rVV10 run on In5Ga3Se4S4 in P1, Sb dopant on a Se site (site 2 of 4), 1 out of 8 (remark: doubtful: the moment doesn't fit the electron count, so bands are partly filled on this k-mesh) finished: M_tot per cell = 0.558 μ_B, largest atomic spin magnetic moment = 0.064 μ_B
HISS run on SrAuF4 in I4/mcm, O dopant on a F site, 1 out of 16 finished: N(E) within ~0.4 eV of EF = 0.337 states/eV per atom
GGA-PBEsol run on CuGaSn3O8 in Cm, neutral Sn vacancy defect (site 2 of 2), 26-atom supercell, referenced to the pure elements finished: defect formation energy = 6.60 eV
r²SCAN+rVV10+SOC run on Ta5Al3 in Fmmm, Sc dopant on a Ta site (14-fold site), 1 out of 20 finished: N(E) within ~0.4 eV of EF = 0.486 states/eV per atom
BEEF-vdW run on Sr4Zn in I4/m finished: N(E) within ~0.2 eV of EF = 1.239 states/eV per atom
HISS run on Pd4Ag(001) in Immm, film thickness 13.8 Å finished: E_vac − EF = 5.18 eV
r²SCAN run on Sr2ZnTeO6 in C2/m finished: theoretical largest energy gap near the Fermi level = 2.418 eV, theoretical gap between the highest occupied and lowest unoccupied levels = 2.418 eV [expt.: band gap = 4.14 eV (powder, 298 K, diffuse reflectance)]
GGA-PBEsol run on Ti4Co4Cu4Ga2AlIn in I-42m finished: N(E) within ~0.4 eV of EF = 0.776 states/eV per atom, mixing energy relative to Ti2Co2Cu2GaAl and Ti2Co2Cu2GaIn in the P-4m2 structure = -2.742 meV per atom
rev-vdW-DF2 run on CaSb2 in Fddd, Ga dopant on a Sb site (next to 4 Ca and 8 Sb), 1 out of 16 (remark: doubtful: it includes the strain energy of another functional's geometry) finished: ΔE_sub = 0.30 eV
HSE run on Be17Zr2 in R-3m, Na dopant on a Zr site, 1 out of 4 (remark: doubtful: it includes the strain energy of another functional's geometry) finished: ΔE_sub = 4.27 eV
HSE06+D3(BJ) run on Bi3Sb5O4S8 in Imm2 finished: strong-absorption edge at α = 10 × 10⁴ cm⁻¹ = 1.222 eV, reflectivity at 589 nm = 49.70 %, refractive index at 589 nm = 4.257, imaginary part of the refractive index at 589 nm = 2.494, refractive index at 193 nm = 1.546, imaginary part of the refractive index at 193 nm = 2.488
GGA-PBEsol run on RhCo3Pt in R3m finished: bulk elastic modulus = 247 GPa
GGA-PBEsol run on Ca4AgAu2Bi in R-3m finished: N(E) within ~0.4 eV of EF = 0.500 states/eV per atom, arithmetic mean of the Voigt and Reuss shear moduli = 16.80 GPa, Hill-averaged Young's modulus = 43.99 GPa, C11 = 80.35 GPa, C12 = 38.90 GPa, C13 = 29.12 GPa
HSE run on HfNbN2(110) in Pbcm, film thickness 8.0 Å finished: N(E) within ~0.2 eV of EF = 0.342 states/eV per atom
r²SCAN run on In4PAs2Sb in P-4m2, neutral Sb self-interstitial, 32-atom supercell, referenced to the pure elements (remark: doubtful) finished: defect formation energy = 3.17 eV
r²SCAN run on NbMo4(110) in I4/m, film thickness 15.0 Å finished: E_vac − EF = 3.84 eV